Compound & Symmetry & Case & Theory & Result & experimental value \\
\hline
CuRe3Te4Br2 & P-1 & - & r2SCAN+rVV10 & net magnetization 0.00 μ_B/atom & - \\
BaBiO$_2$Cl & Cmcm, No. 63 & - & r2SCANh & calculated bandgap 4.36 eV & band gap 3.71 eV (powder, UV-vis diffuse reflectance) \\
CsTlCl$_3$ & Fm-3m, No. 225 & - & HSE06 hybrid DFT & calculated direct gap E$_g$^dir 2.16 eV & - \\
ZnTe & P6$_4$22, No. 181 & - & DD-r2SCANH with spin-orbit coupling & calculated bandgap 1.39 eV & ZnTe (zinc blende, F-43m): band gap 2.25 eV \\
C$_2$NS$_2$Cl$_3$ & P-1, No. 2 & - & r2SCAN+D4 & mean atomic volume 20.0 Å3/atom & C2NS2Cl3 (P212121): volume 20.88 Å³/atom (173 K, diffraction) \\
P3N3Br6 & R3m & - & r2SCAN+D4 & calculated direct gap E$_g$^dir 3.70 eV & - \\
MnCrO$_4$ & Cmmm, No. 65 & element: Cr & PBEsol+U+V (U and V by linear response) & maximum atomic moment m$_{max}$ within PBEsol+U+V 2.81 μB & - \\
CuH$_2$F$_4$ & P2$_1$/c, No. 14 & - & r2SCAN+rVV10 & maximum atomic magnetic moment μ$_{max}$ 0.73 μB; J$_s$ 0.00 T; energy change from FM to the most stable non-FM ordering -25 meV per magnetic atom & - \\
K$_2$LaIO$_6$ & Fm-3m, No. 225 & - & r2SCAN+rVV10 & density 4.81 g/cm3; E$_{coh}$ per atom 4.38 eV atom⁻¹ & - \\
CsNO2 & P3121 & - & r2SCAN+rVV10 & density 3.73 g/cm3; energy relative to competing phases 29 meV/atom; E$_{coh}$ per atom 3.84 eV atom⁻¹ & CsNO2 (cubic, Pm-3m): density 3.5 g/cm³ \\
Cs$_2$AgTcBr$_6$ & Fm-3m, No. 225 & - & r2SCAN meta-GGA & maximum atomic magnetic moment μ$_{max}$ 1.52 μB; J$_s$ 0.07 T & - \\
InGaSeS$_2$ & Cmc2$_1$, No. 36 & - & r2SCAN+rVV10 & E$_{form}$ -0.77 eV atom⁻¹ & - \\
YCoB4 & Cmmm & - & r2SCAN meta-GGA & E$_{form}$ -0.59 eV atom⁻¹ & - \\
CsHgCl3 & I4/mcm & - & r2SCAN meta-GGA & E$_{form}$ -1.44 eV atom⁻¹ & - \\
Ra$_4$BiAsO & P4/nmm, No. 129 & - & r2SCAN meta-GGA & calculated direct gap E$_g$^dir 0.42 eV & - \\
Ti3Fe2Co2Sn & R-3m & - & GGA-PBEsol & E$_{form}$ -0.38 eV atom⁻¹ & - \\
FeCrF$_6$ & R-3, No. 148 & - & HSE06 hybrid DFT & calculated direct gap E$_g$^dir 3.92 eV; density 3.56 g/cm3 & - \\
Lu$_3$GaO$_6$ & Cmc2$_1$, No. 36 & gap: HSE06, wavelength: 589, thickness: 500 & an independent-particle absorption spectrum (r2SCAN, shifted to HSE06's gap) & calculated optical absorption edge minus bandgap 0.26 eV; polarization anisotropy of the absorption onset 0.23 eV; abs. coeff. (589 nm) 0.00 per μm; theoretical maximum solar cell efficiency for a film 500 nm thick 0.0 %; index of refraction n for 589 nm light 1.97; birefringence Δn at 589 nm 0.036 & - \\
Mn3(BO3)2 & Pnnm & - & r2SCAN meta-GGA & calculated bandgap 2.66 eV & - \\
CrNbO$_4$ & Cmmm, No. 65 & - & r2SCAN+U & shear modulus G 113 GPa; Young's modulus (Y) 292 GPa & CrNbO4 (alloy, P42/mnm): shear modulus 100 GPa, Young's modulus 253 GPa \\
Rb$_2$BeP$_2$ & Cmc2$_1$, No. 36 & - & r2SCAN meta-GGA & net magnetization 0.00 μ_B/atom & - \\
Rb3Mo2I9 & R3m & - & r2SCAN+rVV10 & density 4.80 g/cm3; energy relative to competing phases 12 meV/atom; E$_{coh}$ per atom 2.91 eV atom⁻¹ & - \\
NiF$_4$ & Cmce, No. 64 & nonmagnetic calculation & r2SCAN meta-GGA & mean atomic volume 11.0 Å3/atom & - \\
Sr$_2$HfSnN$_4$ & P2/m, No. 10 & - & HSE06 hybrid DFT & calculated bandgap 1.99 eV & - \\
SrZn(CN$_2$)$_2$ & I-42d, No. 122 & - & r2SCAN meta-GGA & net magnetization 0.00 μ_B/atom & - \\
EuHg & Pm-3m & - & r2SCAN meta-GGA & maximum atomic magnetic moment μ$_{max}$ 6.94 μB; J$_s$ 0.00 T; magnitude of the spin polarisation P at the Fermi energy 0.0 %; energy change from FM to the most stable non-FM ordering -41 meV per magnetic atom & - \\
TlTe & R3m, No. 160 & - & r2SCAN+rVV10 & E$_{form}$ -0.12 eV atom⁻¹ & TlTe (I4/mcm): formation enthalpy -45 kJ/mol (at 298 K, by electromotive force measurements) \\
Cs$_2$NaI$_7$ & I4/mmm, No. 139 & - & r2SCAN+rVV10 & E$_{form}$ -0.88 eV atom⁻¹ & - \\
SrCd$_2$ & P6$_3$/mmc, No. 194 & - & r2SCAN meta-GGA & mean atomic volume 27.4 Å3/atom & SrCd2 (Imma): volume 28.46 Å³/atom (diffraction) \\
U$_2$AsP & C2/c, No. 15 & - & r2SCAN meta-GGA & E$_{form}$ -1.26 eV atom⁻¹ & - \\
WF$_3$ & Pm-3m, No. 221 & - & r2SCAN+U & energy change from FM to the most stable non-FM ordering -110 meV per magnetic atom & - \\
LiTiF4 & I41/a & - & r2SCAN+U & density 3.64 g/cm3; energy relative to competing phases 20 meV/atom & - \\